Task: estimate the r2SCAN+SOC result for an I-for-Se substitution (I_Se) in Y8SiSe3S4 (R-3m) (1 in every 6 substituted) (remark: doubtful: it includes the strain energy of another functional's geometry).
Answer: substitution energy 2.5 eV

Task: estimate the r2SCAN+D3(BJ) result for a Sn-for-Ga substitution (Sn_Ga) (14-fold site) in Y-Rh-Cu-Ga compound YRh4CuGa2 (P4/mmm) (1 in every 8 substituted).
Answer: electronic DOS in a window of about ±0.4 eV centered on the Fermi energy 0.422 states/eV per atom

Q: What does DFT (PBEsol) give for Ti8PbO9 (titanium lead oxide) (R3m) (two solute atoms near each other)?
A: The electronic DOS in a window of about ±0.4 eV centered on the Fermi energy is 0.300 states/eV per atom and the defect pairing energy (negative when pairing is favourable) is 0.139 eV.

Task: estimate the DFT (r2SCAN) result for Ag2B2TeSe3 (P1).
Answer: density 6.172 g/cc, mean nearest-neighbour distance 2.244 Å, length of lattice vector a 5.888 Å, lattice constant b 6.098 Å, c 10.54 Å and average distance from Te to its 2 nearest neighbors 2.304 Å

Q: What does MS-B86bl give for L12 TaIr3 (Pm-3m)?
A: The electronic DOS in a window of about ±0.4 eV centered on the Fermi energy is 0.400 states/eV per atom.

Task: estimate the r2SCAN+rVV10 result for a Ga-for-Co substitution (Ga_Co) in cobalt monotelluride (CoTe) (P4/nmm) (1 in every 16 substituted).
Answer: electronic DOS in a window of about ±0.4 eV centered on the Fermi energy 0.852 states/eV per atom

Q: What does MACE-MPA-0 (machine-learned potential) give for a neutral Ga-on-Sc antisite (Ga_Sc) (14-fold site) in Sc-Co-Zn-Ga compound Sc4CoZnGa2 (R-3m) (vs. pure elements, 32 atoms/cell)?
A: The defect formation energy is 0.7 eV.

Task: estimate the DFT (r2SCAN) result for Ba3Sr2Nb4O15 (barium strontium niobium oxide) (P3m1).
Answer: cell volume per atom 14 A^3/atom

Q: What does r2SCAN+D3(BJ) give for a two-dimensional crystal of La2PbI2 (lanthanum lead iodide) (P-3m1) (3-layer)?
A: The IP is 4.5 eV.

Q: What does DFT (r2SCAN) give for a Pd-for-Ru substitution (Pd_Ru) in Ru-Pt compound Ru3Pt (P6_3/mmc) (1 in every 18 substituted)?
A: The electronic DOS in a window of about ±0.4 eV centered on the Fermi energy is 1.102 states/eV per atom.

Task: estimate the rVV10 result for a vanadium-for-Mo substitution in Mo2ReSnS8 (molybdenum rhenium tin sulfide) (Cm) (1 in every 4 substituted) (remark: doubtful: it relaxed to a cell whose proportions differ from the given one's by over 8%).
Answer: electronic DOS in a window of about ±0.4 eV centered on the Fermi energy 0.239 states/eV per atom

Task: estimate the DFT (r2SCAN) result for a Cd-for-Cr substitution (Cd_Cr) in C15 TiCr2 (1 in every 16 substituted).
Answer: length of lattice vector a 6.877 Å, average nearest-neighbor distance at the 6-coordinate dopant site 2.574 Å and relative change in volume per atom 2.981 %

Q: What does hybrid DFT (HSE06) give for a Sn-for-Al substitution (Sn_Al) (site 2 of 2) in KAlS2 (potassium aluminum sulfide) (C2) (1 in every 8 substituted)?
A: The calculated maximum bandgap in the neighbourhood of the Fermi energy is 1.739 eV, the calculated ε(lowest unoccupied) − ε(highest occupied) is 1.189 eV, the total spin magnetic moment of the cell is 1 μB and the maximum local spin moment is 0.182 μB.

Q: What does hybrid DFT (HSE06) give for a (11-20) slab of Ba-Mg-Au-Zn compound BaMgAuZn (R3m) (4.7 Å thick film)?
A: The electron work function is 2.5 eV.

Task: estimate the r2SCAN+rVV10 result for a neutral Ti-on-Cu antisite (next to 4 Co, 4 Cu and 6 Ti) in Ti4CoCu3 (I4mm) (32-atom cell).
Answer: electronic DOS in a window of about ±0.4 eV centered on the Fermi energy 0.912 states/eV per atom

Task: estimate the DFT (PBEsol) result for a neutral Sr vacancy in SrCa2YPt (P4/mmm) (30-atom cell, from the pure elements).
Answer: defect formation energy 1.1 eV

Task: estimate the HSE12s result for a neutral Hf-site vacancy (V_Hf) in Ca3YHf2As6 (calcium yttrium hafnium arsenide) (C2/m) (simulation box of 36 atoms).
Answer: electronic DOS in a window of about ±0.4 eV centered on the Fermi energy 0.367 states/eV per atom

Task: estimate the PBEsol+DMFT result for La2ScFeO6 (P-1) (remark: not the ground state).
Answer: long-time d-shell moment in the paramagnet (maximum over sites) 4.687 μB and largest equal-time local magnetic moment of any d shell 4.716 μB

Task: estimate the hybrid DFT (HSE06) result for a neutral Mg vacancy (next to 2 Ag, 5 La, 4 Mg and 1 Pt) in Mg4La2PtAg (Amm2) (32-atom cell).
Answer: electronic DOS in a window of about ±0.4 eV centered on the Fermi energy 0.510 states/eV per atom

Q: What does hybrid DFT (HSE06) give for a neutral Ge-on-Nb antisite (Ge_Nb) in niobium digermanide (NbGe2) (P6_422) (simulation box of 27 atoms)?
A: The electronic DOS in a window of about ±0.4 eV centered on the Fermi energy is 0.293 states/eV per atom.

Task: estimate the DFT (PBEsol) result for a Si-for-Ga substitution (Si_Ga) (site 2 of 3) in In3Ga3PAs5 (Cm) (1 in every 9 substituted) (remark: doubtful).
Answer: substitution energy 0.9 eV

Task: estimate the DFT (r2SCAN) result for a (100) slab of Li4CuNCl2 (Immm) (3.6 Å thick film).
Answer: electron affinity χ 2.6 eV

Q: What does DFT (r2SCAN) give for Co7IrGe8 (cobalt iridium germanide) (R3)?
A: The electronic DOS in a window of about ±0.4 eV centered on the Fermi energy is 0.561 states/eV per atom and the ΔH_mix relative to CoGe (P213) and IrGe (P213) is 3.475 meV atom⁻¹.

Q: What does r2SCAN+rVV10 give for a (010) slab of Zr2CoGe2 (zirconium cobalt germanide) (C2/m) (3.9 Å thick film)?
A: The surface energy σ is 2.3 J/m^2.

Task: estimate the MS1 result for a two-dimensional crystal of SnGeTe3 (remark: doubtful: the average over energy may be far from the value at the Fermi level itself, and can even change the other way).
Answer: electronic DOS in a window of about ±0.4 eV centered on the Fermi energy 0.384 states/eV per atom

Q: What does r2SCAN+rVV10 give for ε-indium(II) selenide (P-6m2)?
A: The calculated maximum bandgap in the neighbourhood of the Fermi energy is 0.799 eV and the calculated ε(lowest unoccupied) − ε(highest occupied) is 0.799 eV.
Experimentally, it has a band gap of 1.31 eV (4 K, near-band-edge photoluminescence peak).

Q: What does hybrid DFT (HSE06) give for HfPb5O8 (hafnium lead oxide) (Cccm) (two solute atoms near each other)?
A: The calculated maximum bandgap in the neighbourhood of the Fermi energy is 2.553 eV, the calculated ε(lowest unoccupied) − ε(highest occupied) is 2.553 eV and the defect pairing energy (negative when pairing is favourable) is -0.385 eV.

Q: What does hybrid DFT (HSE06) give for Mo3AsP2 (R32) (remark: doubtful: it includes the strain energy of another functional's geometry)?
A: The enthalpy of formation is -0.6 eV atom⁻¹.

Task: estimate the DFT (PBEsol) result for the Zr-Ru-Cu compound Zr5Ru4Cu (P4/mmm).
Answer: bulk modulus B 179 GPa

Task: estimate the r2SCAN+rVV10 result for a neutral Pt-on-Al antisite (8-fold site) in RuPtNi2Al2 (P4mm) (24-atom cell).
Answer: electronic DOS in a window of about ±0.4 eV centered on the Fermi energy 0.829 states/eV per atom

Q: What does PET-OMat-S (machine-learned potential) give for a (010) slab of Cd4HgSe2Te3 (R3m) (6.7 Å thick film)?
A: The surface energy σ is 0.2 J/m^2.

Task: estimate the DFT (r2SCAN) result for a neutral Sb-site vacancy (V_Sb) (site 1 of 2) in Ga7P3As2Sb2 (P1) (vs. pure elements, 28 atoms/cell).
Answer: defect formation energy 3.1 eV